Computed values

[LDA+SOC] Rn (Im-3m): theoretical band gap = 3.28 eV
[DFT-r2SCAN] Ti₂Pt₈Zn₃InGa₂ (I4/mmm): theoretical band gap = 0.00 eV
[PBEsol+DMFT] CrBiTe₂ (chromium bismuth telluride) (R-3m), at a pressure of 4.5 GPa: theoretical band gap = 0.00 eV
[DD-RSH-CAM] PbSbAsO₆ (P312): theoretical band gap = 4.40 eV
[DFT-HSE06] BaSrCu₂O₈ (barium strontium copper oxide) (P1): theoretical band gap = 2.14 eV
[TASK] MgCu₂SiSSe₃ (Cm), ordering with Cm symmetry, 50% of pairs unlike: theoretical band gap = 1.84 eV
[optB88-vdW] NiAs-type NbS (P63/mmc), -2.25% uniaxial strain along [11-20]: theoretical band gap = 0.00 eV
[DD-r2SCANH] CsHTe (P21/m), at 1 GPa: theoretical band gap = 3.03 eV
[GW (G0W0 from HSE06)] NaLiV₂Se₃S (C2/m), ε_biax = +3% in the (001) plane, all other strains zero: theoretical band gap = 0.80 eV
[HISS] Sr-Pt-Au-Ga compound Sr₂PtAuGa₁₂ (I4/mmm), (100) in-plane biaxial strain of +2%: theoretical band gap = 0.00 eV
[DFT (LDA)] CsRbPb₂Br₆ (cesium rubidium lead bromide) (P4/mmm), +3.6% shear, axes [110] and [001]: theoretical band gap = 1.46 eV
[HISS] Ta-W-Cu compound TaW₃Cu₂ (Cmmm), +3% uniaxial deformation along [010], cell otherwise fixed: theoretical band gap = 0.00 eV
[rVV10] C₆H₄BrNO₃ (P2₁/c): theoretical band gap = 1.42 eV
[DFT-HSE06] KTaN₂ (potassium tantalum nitride) (Fd-3m): theoretical band gap = 2.36 eV; vs measured: KTaN2 (Pbca): band gap = 2.5 eV (powder, diffuse reflectance)
[optB88-vdW] ordered Ta₁.₅Nb₀.₅Mo (I4/mmm), ordering with I4/mmm symmetry, 67% of pairs unlike: theoretical band gap = 0.00 eV
[vdW-DF-cx] B2 IrAl (Pm-3m), at a pressure of 16 GPa: theoretical band gap = 0.00 eV
[DFT-r2SCAN] Ta₁₂RhAuSb₂ (tantalum rhodium gold antimonide) (Pmm2), (001) in-plane biaxial strain of -0.8%: theoretical band gap = 0.00 eV
[sX-LDA] Al₂NP (Pmn2₁): theoretical band gap = 0.51 eV
[optB88-vdW] C₂₀H₂₈Br₂O₄ (P2₁/c), at a pressure of 4 GPa: theoretical band gap = 3.59 eV
[DFT (LDA)] Zr3SSe3Te2 (P3m1), +2.4% biaxial strain in the (0001) plane, other dimensions held: theoretical band gap = 0.00 eV
[HSE06+D3] Sn₃Zr₂SSe₉ (P3m1), +3% uniaxial deformation along [11-20], cell otherwise fixed: theoretical band gap = 0.97 eV
[DFT-HSE06] Re5Ag3 (Cmm2), on the lattice of Nb5Ag3: theoretical band gap = 0.00 eV
[PBEsol+DMFT] Fe-Ni-Pt compound FeNiPt₆ (I4/mmm): theoretical band gap = 0.00 eV
[TM] Mg₂Ni₃Si Laves phase, uniaxial strain ε = -2% along [0001]: theoretical band gap = 0.00 eV
[GAM] KIrSe₂ (potassium iridium selenide) (P-3m1), keeping the KIrS₂ lattice: theoretical band gap = 1.19 eV
[DFT-HSE06] Au₃Bi₃Te₅Se (Cm), keeping the In₃Bi₃Te₅Se lattice: theoretical band gap = 1.09 eV
[DFT-r2SCAN] Mg₂Cd₃ZnO₆ (magnesium cadmium zinc oxide) (P2/m), uniaxial strain ε = -1.5% along [010]: theoretical band gap = 0.82 eV
[LDA+SOC] O (P42/mnm), at 2 GPa: theoretical band gap = 0.23 eV
[rev-vdW-DF2] CSe₂ (P4₂/mnm), at a pressure of 1.5 GPa: theoretical band gap = 1.51 eV
[HISS] Cr-Ir-Pt compound Cr₂Ir₃Pt₃ (Fmmm), keeping the Cr₂Co₃Ir₃ lattice: theoretical band gap = 0.00 eV
[RS-DDH] C₁₆H₁₁ClO (P1): theoretical band gap = 4.10 eV
[DFT-HSE06] Zn₂LaBiO₆ (zinc lanthanum bismuth oxide) (R-3), +1.8% shear, axes [11-20] and [1-100]: theoretical band gap = 3.43 eV